ordered Cs0.5Rb0.5I, thin film exposing the (11-20) face, about 11 Å thick ({110} on the underlying cubic axes), with Na for the outermost Rb by DFT (PBE) -> calculated band gap 3.4 eV
ordered Mg0.5Cd0.5I2 (space group P2_1/m, No. 11) by PBE0 -> calculated band gap 4.2 eV
TaAs (tantalum arsenide) (space group I4_1md, No. 109), (100)-oriented surface, 6.8 Å film by DFT (PBE) -> calculated band gap 0.0 eV
AsGa2In6P6Sb (space group Cm, No. 8) by DFT (PBE) -> calculated band gap 0.0 eV
KNaSe (potassium sodium selenide) (space group F-43m, No. 216) by r2SCAN+D3(BJ) -> calculated band gap 2.6 eV
O3-type CrNaS2, (11-20)-oriented surface, 3.5 Å film by DFT (PBEsol) -> calculated band gap 0.0 eV
SSeW (space group P3m1, No. 156), free-standing 2D crystal, 3 layers by PBE+D3(BJ) -> calculated band gap 0.5 eV [observed: SSeW (P3m1): optical gap 1.89 eV (film, 1 layer, 4 K, reflectance contrast and photoluminescence)]
NaAg4Cl5 (sodium silver chloride) (space group P-1, No. 2) by SCAN -> calculated band gap 1.8 eV
Se2Sn3Te (space group Immm, No. 71), (100)-oriented surface, 8.7 Å film by DFT (r2SCAN) -> calculated band gap 0.6 eV
SiTe6Ti2 (space group C2/m, No. 12) by DFT (PBE) -> calculated band gap 0.0 eV
TiTaSi4 (titanium tantalum silicide) (space group Pmma, No. 51), (100)-oriented surface, 5.3 Å film by DFT (LDA) -> calculated band gap 0.0 eV
HfSe2 (hafnium selenide), free-standing 2D crystal by DFT (PBE) -> calculated band gap 0.6 eV
KTlCl2 (space group P-3m1), (10-10) surface, 3.7 Å film by HSE06@PBE -> calculated band gap 4.3 eV
epsilon-FeSi, (001)-oriented surface, 20.0 Å film by DFT (PBE) (remark: doubtful) -> calculated band gap 0.0 eV [observed: bulk FeSi (B20 (ε), P213): band gap 0.05 eV]
ordered Si0.25Ge0.75O2 (space group P3, No. 143) by r2SCANh -> calculated band gap 4.9 eV
GeSi2SnTa12 (space group Fm-3, No. 202) by DFT (PBEsol) -> calculated band gap 0.0 eV